First-principles data

With DFT-LDA, we obtain for Lu2PdAg [P4/mmm] (+0.5% uniaxial strain along [110]) (remark: doubtful) a density of states within about 0.2 eV of the Fermi level of 0.579 states/eV per atom and a mean Fermi velocity of 6.466 10⁵ m/s.
Calculations on MgScCu [I4mm, no. 107] with optPBE-vdW yield a lowest optical phonon at the zone centre (negative if imaginary) of 168.2 cm⁻¹.
Calculations on Ge<sub>2</sub>SSe<sub>2</sub>Te [P3m1, no. 156] (on the lattice of Zr2SSe2Te) with LDA (VWN) yield a density of states within about 0.2 eV of the Fermi level of 0.402 states/eV per atom.
Calculations on KRbCaZn2Se4 [Cm] with SevenNet-l3i5+D3(BJ) (machine-learned potential) yield a shear modulus (Hill average) of 14.22 GPa, a Young's modulus (Hill average) of 36.28 GPa, a Poisson's ratio (Hill average) of 0.275, a longitudinal speed of sound in a polycrystal of 3.303 km/s, a transverse speed of sound in a polycrystal of 1.839 km/s and an elastic Debye temperature of 203.7 K.
Calculations on CoPSe [P2<sub>1</sub>3, no. 198] with r2SCAN meta-GGA yield a lattice constant a of 5.583 Å, a density of 6.446 g/cm³, a mean distance to the nearest neighbour of 2.281 Å and a mean distance from Se to its 4 nearest neighbours of 2.363 Å. Measurements on CoPSe (pyrite type, high-pressure modification, Pa-3) find a density of 6.29 g/cm³ (298 K, X-ray density).
With PBEsol+SOC, we obtain for Ag<sub>2</sub>Au [Cmcm, no. 63] a density of states within about 0.2 eV of the Fermi level of 0.294 states/eV per atom.
Calculations on BeZnS2 [R3m] (+0.8% biaxial strain in the (0001) plane) with DFT (PBEsol) yield a theoretical smallest direct gap of 3.193 eV.
With DFT (PBEsol), we obtain for Mg4ZnO5 [R-3m] (-0.8% biaxial strain in the (0001) plane) a lowest optical phonon at the zone centre (negative if imaginary) of 113.6 cm⁻¹, a mean lattice thermal conductivity at 300 K of 14.92 W/(m K), a lattice thermal conductivity across the c axis at 300 K of 18.38 W/(m K), a lattice thermal conductivity along the c axis at 300 K of 8.011 W/(m K) and a mean lattice thermal conductivity at 300 K with a single isotope of each element of 15.77 W/(m K).
Calculations on In<sub>3</sub>Al<sub>3</sub>PAs<sub>5</sub> [P3m1, no. 156] with MACE-MPA-0 (machine-learned potential) yield a bulk modulus of 64 GPa.
With HSEsol, we obtain for CaCdGe [P4/nmm] (on the lattice of CaMgGe) (remark: without LO-TO splitting) a highest zone-center phonon frequency of 191 cm⁻¹.
Calculations on ordered Sr<sub>0.25</sub>Ba<sub>0.75</sub>S [P4/mmm, no. 123] with PET-OMAD-S (machine-learned potential) (remark: without LO-TO splitting) yield a highest zone-center phonon frequency of 244 cm⁻¹.
Calculations on Al<sub>3</sub>B<sub>2</sub>As<sub>4</sub>Sb [R3m, no. 160] with r2SCAN meta-GGA yield a volume of 20.4 Å³ per atom.
With r2SCAN meta-GGA, we obtain for HfZrAsP [R3m, no. 160] a formation energy of -1.40 eV per atom.
Calculations on CaZn2SiAs [I4mm] with TM yield a formation energy of -0.35 eV per atom.
Calculations on In<sub>2</sub>Ga<sub>2</sub>SbAs<sub>3</sub> [P3m1, no. 156] with r2SCAN meta-GGA yield a lowest optical phonon at the zone centre (negative if imaginary) of 36.42 cm⁻¹, a mean lattice thermal conductivity at 300 K of 15.27 W/(m K), a lattice thermal conductivity across the c axis at 300 K of 16.30 W/(m K), a lattice thermal conductivity along the c axis at 300 K of 13.19 W/(m K) and a mean lattice thermal conductivity at 300 K with a single isotope of each element of 15.37 W/(m K).
Calculations on Zn4Se2STe [Cm] with Stillinger-Weber (force field) yield a bulk modulus of 80 GPa.
With r2SCAN+rVV10, we obtain for ScSb3Se3Te3 [Pm] a lowest optical phonon at the zone centre (negative if imaginary) of 43.52 cm⁻¹.
With DFT (PBEsol), we obtain for LuTlS<sub>2</sub> [R-3m, no. 166] a volume of 24.0 Å³ per atom.
Calculations on YAgSe<sub>2</sub> [C2/m, no. 12] (+1% biaxial strain in the (010) plane, other dimensions held) with DFT (PBEsol) yield a lowest optical phonon at the zone centre (negative if imaginary) of 51.66 cm⁻¹, a mean electronic relative permittivity of 8.505 and a long-wavelength refractive index (mean over directions) of 2.916.
With r2SCAN meta-GGA, we obtain for ordered Zr<sub>0.5</sub>Ti<sub>0.5</sub>O<sub>2</sub> [C2, no. 5] (+3% biaxial strain in the (001) plane) an energy relative to the unstrained cell of 14.75 meV/atom and a mean in-plane stress, positive in tension of 5.949 GPa.
Calculations on SrMgAu2 [P4/mmm] with PET-OMat-S (machine-learned potential) (remark: without LO-TO splitting) yield a highest zone-center phonon frequency of 188 cm⁻¹.
With DFT (PBEsol), we obtain for K3TlBr4 [Pm-3m] a volume of 35.2 Å³ per atom.
With N12-SX, we obtain for ordered InP<sub>0.4</sub>As<sub>0.6</sub> [I-4m2, no. 119] a theoretical smallest direct gap of 0.864 eV. As measured, InP0.4As0.6 (alloy, F-43m) has a band gap of 0.79 eV (film, 77 K, photoluminescence).
With DFT (PBEsol), we obtain for MgAl<sub>2</sub>GeN<sub>4</sub> [I-4, no. 82] a formation energy of -1.06 eV per atom.
Calculations on In<sub>2</sub>AlP<sub>3</sub> [Cm, no. 8] with optPBE-vdW yield a density of states within about 0.2 eV of the Fermi level of 0.317 states/eV per atom.
Calculations on BiInSb2Se6 [Cm] with rVV10 yield a bulk modulus of 36 GPa.
With DFT-LDA, we obtain for GaAl<sub>2</sub>As<sub>3</sub> [C222, no. 21] a hole mass (harmonic mean over directions) of 0.186 m_e, a shear modulus (Hill average) of 42.07 GPa, a Young's modulus (Hill average) of 106.5 GPa, a Poisson's ratio (Hill average) of 0.266 and a Vickers hardness (empirical estimate) of 6.353 GPa.
Calculations on Na<sub>2</sub>SrAsF [P4/mmm, no. 123] with AK13 (remark: doubtful) yield a hole mass (harmonic mean over directions) of 0.470 m_e.
With HISS, we obtain for W3V [Cmmm] a theoretical band gap of 0.00 eV.
With PET-MAD-S 1.6 (machine-learned potential), we obtain for GeO2 [C2/m] a mean lattice thermal conductivity at 300 K of 31.46 W/(m K) and a mean lattice thermal conductivity at 300 K with a single isotope of each element of 32.74 W/(m K). Experimentally, GeO2 (P42/mnm) has a thermal conductivity of 52.9 W/(m K) (film, 1100 nm, along c, 300 K, time-domain thermoreflectance).
Calculations on LiIrIn<sub>2</sub> [Fm-3m, no. 225] with DFT (PBEsol) (remark: without LO-TO splitting) yield a highest zone-center phonon frequency of 329 cm⁻¹.
With DFT (PBEsol), we obtain for PbCd2SeS2 [Cm] a theoretical band gap of 1.69 eV.